{"formula": "ZrSiSe", "sg": "P4/nmm", "xc": "PBEsol", "remark": "doubtful", "modulus of rigidity (Hill average) [GPa]": 83.19, "E_VRH [GPa]": 203.2, "elastic stiffness constant C11 [GPa]": 228.1, "elastic stiffness constant C12 [GPa]": 79.48, "elastic stiffness constant C33 [GPa]": 174.0, "Poisson's ratio ν_H in the Hill approximation": 0.221}
{"formula": "GeSi9", "sg": "R3m", "case": "+2% uniaxial strain along [1-100]", "xc": "r²SCAN", "hole effective mass m_h* harmonically averaged over directions [m0]": 0.204}
{"formula": "zinc-blende ZnS", "xc": "BLYP", "remark": "without LO-TO splitting", "top zone-centre optical mode [1/cm]": 243, "experiment": "highest zone-centre phonon 277.5 cm⁻¹ (16 K, Raman scattering)"}
{"formula": "CoNiGe2", "sg": "Pmc21", "case": "+0.5% uniaxial strain along [010]", "xc": "LDA", "longest center-to-vertex distance in the Co coordination polyhedron [angstrom]": 2.823, "mean transverse strain ε_trans [%]": -0.162}
{"formula": "rutile magnesium difluoride", "sg": "P42/mnm, #136", "case": "-4.5% strain applied along the [100] axis", "xc": "PBEsol", "volume per atom [Å³/atom]": 10.7, "experiment": "unstrained MgF2 (P42/mnm): volume 10.88 Å³/atom (diffraction)"}
{"formula": "rhombohedral Al2 C1 S1", "sg": "R3m, #160", "case": "-3.6% (0001) biaxial strain", "xc": "PBE+D3", "average electron effective mass [m0]": 0.32}
{"formula": "trigonal C1 Ga2 S1", "sg": "P3m1, #156", "xc": "PBE", "remark": "doubtful", "volume per atom [Å³/atom]": 16.9}
{"formula": "orthorhombic Ge1 O6 Pb2 Zr1", "sg": "Amm2, #38", "case": "ε_biax = -3.6% in the (100) plane, all other strains zero", "xc": "PBE", "E(ε) − E(0) [meV/atom]": 19.79, "direction-averaged in-plane stress σ_ip (positive for tension) [GPa]": -7.000}